MoP (P-6m2) by PBEsol (remark: without LO-TO splitting) => ω_max(Γ) 412 cm^-1; vs measured: highest zone-centre phonon = 409 cm⁻¹ (single crystal, Raman at room temperature)
alpha-Sn (Fd-3m), -1% uniaxial strain along [111] by PBEsol (remark: without LO-TO splitting) => ω_max(Γ) 184 cm^-1; vs measured: Sn (diamond cubic (alpha-Sn), Fd-3m): highest zone-centre phonon = 198 cm⁻¹ (film, 300 K, Raman spectroscopy)
B2 LuAu (#221), +3% biaxial strain parallel to (001) by r2SCAN (remark: without LO-TO splitting) => ω_max(Γ) 80 cm^-1
β-Si3N4 (P63/m), started as P63/m by PBEsol (remark: without LO-TO splitting) => ω_max(Γ) 1040 cm^-1; vs measured: highest zone-centre phonon = 1045 cm⁻¹ (beta, ceramic, 300 K, micro-Raman)
NaPF6 (Fm-3m), +3% biaxial strain in the (001) plane by PBEsol (remark: without LO-TO splitting) => ω_max(Γ) 808 cm^-1
δ-Al3Ni2 by PET-OMAD-S (machine-learned potential) (remark: without LO-TO splitting) => ω_max(Γ) 375 cm^-1
Pt2Si (I4/mmm), +3% biaxial strain in the (001) plane by PET-MAD-S 1.6 (machine-learned potential) (remark: without LO-TO splitting) => ω_max(Γ) 300 cm^-1
fluoroperovskite caesium calcium fluoride by PBEsol (remark: without LO-TO splitting) => ω_max(Γ) 362 cm^-1
SrAl2Ga2 (#164) by PET-MAD-S 1.6 (machine-learned potential) (remark: without LO-TO splitting) => ω_max(Γ) 263 cm^-1
C40 TaSi2 (P6222) by PBEsol (remark: without LO-TO splitting) => ω_max(Γ) 411 cm^-1
VNbC (I-4m2) by PET-MAD-S 1.6 (machine-learned potential) (remark: without LO-TO splitting) => ω_max(Γ) 785 cm^-1
RuAu (#187) by PET-MAD-S 1.6 (machine-learned potential) (remark: without LO-TO splitting) => ω_max(Γ) 202 cm^-1
Au2PdSn (#187) by PBEsol (remark: doubtful; without LO-TO splitting) => ω_max(Γ) 173 cm^-1
LaRhGa3 (#107) by PBEsol (remark: without LO-TO splitting) => ω_max(Γ) 240 cm^-1
Al4P3As (#160) by PBEsol (remark: without LO-TO splitting) => ω_max(Γ) 454 cm^-1
LuRu (#221) by PET-OMAD-S (machine-learned potential) (remark: without LO-TO splitting) => ω_max(Γ) 149 cm^-1